Crystal, Space group, Functional, Volume per atom [A^3/atom], experiment
Sc2CrMoN4, No. 9, r2SCAN+U, 10.6, -
Au2RuO3, No. 14, r2SCAN, 13.3, -
lanthanum fluoride, No. 59, r2SCAN, 12.7, LaF3 (P-3c1): volume 13.69 Å³/atom (diffraction)
Pb2TiO3, No. 6, r2SCAN+U+rVV10, 16.6, -
MnZrNbN2, No. 129, r2SCAN, 12.0, -
Hf5Nb3, No. 59, r2SCAN, 20.7, -
CaPtGa2O5, No. 56, r2SCAN, 12.1, -
Li2CdSnTe4, No. 31, r2SCAN+rVV10, 32.6, -
Ca3IrO5, No. 15, r2SCAN, 12.7, -
perovskite rubidium manganese fluoride, -, r2SCAN+U, 15.3, -
SmAsS, No. 62, r2SCAN, 21.9, volume 21.47 Å³/atom (diffraction)
Sc2Mg3Co3, No. 166, r2SCAN, 16.9, -